DFT results

ScGa3O6 (space group Cm)
functional: hybrid DFT (HSE06)
calculated direct gap E<sub>g</sub>,dir: 4.562 eV

monoclinic SnGeSiN<sub>4</sub> (space group Pm, #6)
functional: SevenNet-l3i5 (machine-learned potential)
isotropic shear modulus μ (Hill approximation): 57.03 GPa
Young's modulus E in the Hill approximation: 147.5 GPa

trigonal ScAlN<sub>2</sub> (space group P3m1, #156), pressurized to 20 GPa
functional: DFT-PBEsol
m<sub>h</sub>* (harmonic average over directions): 0.408 m₀

rhombohedral GaSc<sub>3</sub>O<sub>6</sub> (space group R3, #146), (0001) in-plane biaxial strain of +0.5%
functional: DFT (r2SCAN)
lattice parameter a: 5.289 angstrom
c: 14.00 angstrom
density ρ: 4.415 g/cm3
average nearest-neighbor distance ⟨d<sub>NN</sub>⟩: 2.021 angstrom
minimum first-shell coordination distance d<sub>min</sub> of Ga: 1.966 angstrom
maximum first-shell Ga–neighbour separation r<sub>max</sub>: 2.101 angstrom

monoclinic Pb<sub>4</sub>Mg<sub>4</sub>S<sub>7</sub>Se (space group Cm, #8)
functional: DFT-PBEsol
m<sub>h</sub>* (harmonic average over directions): 0.376 m₀

SnSi4C5 (space group P3m1), -2% uniaxial strain along [0001]
functional: DFT-PBEsol
lattice parameter a: 3.183 angstrom
c: 12.81 angstrom
density ρ: 4.302 g/cm3
average nearest-neighbor distance ⟨d<sub>NN</sub>⟩: 1.884 angstrom
minimum first-shell coordination distance d<sub>min</sub> of C: 1.825 angstrom
maximum first-shell C–neighbour separation r<sub>max</sub>: 2.039 angstrom

rhombohedral HgCdSeTe (space group R3m, #160)
functional: DFT-PBE
calculated band gap E<sub>g</sub>: 0.00 eV

tetragonal BaTiO3 (space group P4mm), -0.5% uniaxial strain along [001]
functional: DFT-PBEsol
remark: without LO-TO splitting
highest optical phonon frequency at Γ: 517 1/cm
expt.: unstrained BaTiO3 (tetragonal perovskite, P4mm): highest zone-centre phonon 520 cm⁻¹ (powder, 300 K, Raman spectroscopy)